Calculated properties

Q: What does PBEsol+D3 give for BSb3As4 (Amm2, orthorhombic)?
A: The calculated energy band gap is 0.0 eV.

Q: What does HSE06@PBE give for GaAl5As6 (Pmm2, orthorhombic) (+3% biaxial strain in the (001) plane)?
A: The calculated energy band gap is 1.7 eV.

Q: What does HSE06@PBE give for ReSSe (P-1) (-2% biaxial strain in the (001) plane)?
A: The calculated energy band gap is 1.8 eV.
In experiments on unstrained ReSSe (alloy, P-1), the optical gap is 1.39 eV (exciton peak in optical absorption).

Task: estimate the PBE+U result for titanium orthosilicate (F-43m, cubic).
Answer: calculated energy band gap 4.2 eV

Q: What does HSE06@PBE give for SiWO5 (I4mm, tetragonal) (at 15 GPa)?
A: The calculated energy band gap is 3.7 eV.

Task: estimate the PBE0@PBE result for Ge3Si3N8 (C2, monoclinic).
Answer: calculated energy band gap 5.2 eV

Task: estimate the HSE06@PBE result for rock salt strontium selenide (Fm-3m, cubic).
Answer: calculated energy band gap 3.1 eV
Experimentally, it has a band gap of 3.81 eV (NaCl type, single crystal, 2 K, indirect, X conduction band to Γ valence band).

Task: estimate the PBEsol result for Zr4HfO10 (Immm, orthorhombic).
Answer: calculated energy band gap 3.4 eV

Q: What does HSE06 give for an atomically thin sheet of Sb2TaNbTe8?
A: The calculated energy band gap is 0.0 eV.

Q: What does r2SCAN give for AlVTe4 (P-6m2)?
A: The calculated energy band gap is 0.0 eV.

Q: What does PBEsol+U give for La2ScFeO6 (R-3, rhombohedral)?
A: The calculated energy band gap is 2.2 eV.

Task: estimate the HSE06 result for InAl3N4 (P3m1, trigonal).
Answer: calculated energy band gap 2.5 eV

Q: What does PBEsol give for an atomically thin sheet of HfSn2Se6 (+1.5% biaxial strain in its plane)?
A: The calculated energy band gap is 0.3 eV.

Q: What does PBE0@PBE give for lanthanum lutetium oxide (P3m1, trigonal) (at 8 GPa)?
A: The calculated energy band gap is 6.8 eV.
In the lab, LaLuO3 (perovskite, Pnma) at ambient pressure shows an optical gap of 5.6 eV.

Q: What does optB88-vdW give for 1T-HfSe2 (P-3m1)?
A: The calculated energy band gap is 0.6 eV.
As measured, it has a band gap of 1.13 eV.

Q: What does HSE03 give for ScOF (R-3m)?
A: The calculated energy band gap is 6.0 eV.

Task: estimate the PBEsol result for Ga4PAs3 (Amm2, orthorhombic).
Answer: calculated energy band gap 0.7 eV
Experiment gives Ga4PAs3 (alloy, F-43m) a band gap of 1.72 eV (film, photoluminescence).

Q: What does PBEsol give for TaNb7C8 (P2/m)?
A: The calculated energy band gap is 0.0 eV.

Task: estimate the revPBE result for InAl5P6 (Cm, monoclinic).
Answer: calculated energy band gap 1.9 eV

Task: estimate the PBEsol result for SiGe (P3m1, trigonal).
Answer: calculated energy band gap 0.2 eV
Experiment gives Si0.5Ge0.5 (alloy, amorphous) an optical gap of 1.45 eV (film, hydrogenated a-Si,Ge:H, about 50 at.% Ge, glow discharge, Tauc plot).

Q: What does MS2 give for TaPtAs2I2 (Pm)?
A: The calculated energy band gap is 0.0 eV.

Q: What does PBE0 give for Sr2TiZrO6 (P4/mcc)?
A: The calculated energy band gap is 4.9 eV.

Task: estimate the HSE06 result for Sn3PtS8 (C2/m).
Answer: calculated energy band gap 1.7 eV

Task: estimate the HSE06@PBE result for beta-antimony tetroxide (C2/c, monoclinic) (+1.6% uniaxial strain along [001]).
Answer: calculated energy band gap 3.3 eV
When unstrained SbO2 (Pna21) is measured, the band gap is 3.26 eV (powder, UV-vis absorption at room temperature).